Computed values

Crystal & Symmetry & Functional & Longitudinal elastic wave velocity [km/s] & v$_{T}$ [km/s] & Debye temperature θ$_{D}$ [K] & experimental value \\
\hline
alpha-InCuSe$_{2}$ & - & PBE+D3 & 3.94 & 1.93 & 219 & longitudinal speed of sound = 4.143 km/s (polycrystal, 295 K, ultrasonic pulse-echo), transverse speed of sound = 2.1 km/s (diamond-like, literature experiment), Debye temperature = 222 K \\
H-phase Ti$_{2}$CS & - & revPBE+D3 & 9.12 & 5.61 & 806 & longitudinal speed of sound = 8180 m/s (polycrystal), transverse speed of sound = 5248 m/s (polycrystal), Debye temperature = 765 K (hexagonal 211 MAX phase, ceramic, calorimetric, specific heat) \\
cubic FeGe & - & BLYP & 4.83 & 2.62 & 362 & Debye temperature = 390 K (cubic B20, single crystal, calorimetric, low-temperature specific heat) \\
LiIn & Fd-3m & PBE & 3.03 & 1.36 & 140 & - \\
Cu3Mg(OH)6Cl2 & P-3m1 & MS2 & 5.01 & 2.86 & 422 & - \\
InPd & No. 221 & MS2 & 4.15 & 1.79 & 229 & - \\
hcp Tm & - & r²SCAN+D4 & 3.13 & 1.90 & 200 & longitudinal speed of sound = 3.009 km/s (293 K), transverse speed of sound = 1.809 km/s (293 K), Debye temperature = 200 K (low-temperature limit) \\
scheelite-type MoSrO$_{4}$ & - & vdW-DF3-opt2 & 5.04 & 2.73 & 370 & longitudinal speed of sound = 5.106 km/s (298 K, Hill average from single-crystal elastic constants, ultrasonic pulse), transverse speed of sound = 2.83 km/s (298 K, Hill average from single-crystal elastic constants, ultrasonic pulse), Debye temperature = 252 K (scheelite, from elastic constants) \\
Al$_{3}$Pd$_{2}$Sm & No. 191 & OFR2 & 5.49 & 3.07 & 391 & - \\
L10 RhTi & - & revTPSS & 5.79 & 2.61 & 359 & RhTi (phase not stated): Debye temperature = 383 K (calorimetric) \\
NaCl-type LaN & - & vdW-DF3-opt2 & 5.66 & 3.19 & 401 & Debye temperature = 300 K (B1, calorimetric, computed per mole of metal atoms only, low-temperature specific heat) \\
Hg$_{2}$Pt & No. 123 & MS2 & 3.20 & 1.47 & 173 & Debye temperature = 167 K (tetragonal, from two-phase Hg63Pt37 sample, Mössbauer recoil-free fraction) \\